In the lab, CdCl2 (R-3m) shows a volume of 24.94 Å³/atom (diffraction). r2SCAN+rVV10 predicts that CdCl2 [R-3m] has a volume of 24.7 Å³/atom.
In experiments on YSi2 (P6/mmm), the density is 4.265 g/cm³ (hexagonal, X-ray). r2SCAN gives AlB2-type YSi2 a density of 4.20 g/cm³, an energy above competing phases of 96 meV/atom, a cohesive energy of 5.03 eV/atom and a states at Fermi level of 0.61 per eV per atom.